- tetragonal CaP$_{2}$Ru$_{2}$ (I4/mmm): r2SCAN mean atomic volume 16 Å^3/atom
- PbTe (P63/mmc), -3% biaxial strain in the (0001) plane: PBE mean atomic volume 35 Å^3/atom; vs experiment: unstrained PbTe (Fm-3m): volume 33.73 Å³/atom (diffraction)
- trigonal BiNb$_{2}$S$_{4}$Sb (P$\bar{3}$m1): PET-OMat-S (machine-learned potential) mean atomic volume 22 Å^3/atom
- SbB3P4 (R3m), at 3 GPa: BLYP mean atomic volume 16 Å^3/atom
- monoclinic Cr$_{7}$MoN$_{8}$ (Cm): PBE (remark: doubtful) mean atomic volume 8 Å^3/atom
- rhombohedral Cr2Se3 (R-3), +2.4% biaxial strain in the (0001) plane: SevenNet-l3i5 (machine-learned potential) mean atomic volume 21 Å^3/atom; vs experiment: unstrained Cr2Se3 (R-3): volume 19.49 Å³/atom (diffraction)
- tetragonal silver mercury iodide: PBEsol mean atomic volume 36 Å^3/atom; vs experiment: volume 36.01 Å³/atom (diffraction)
- monoclinic NbO$_{8}$TaY$_{2}$ (C2), uniaxial strain ∥ [010]: +1.5%: MACE-MPA-0 (machine-learned potential) mean atomic volume 13 Å^3/atom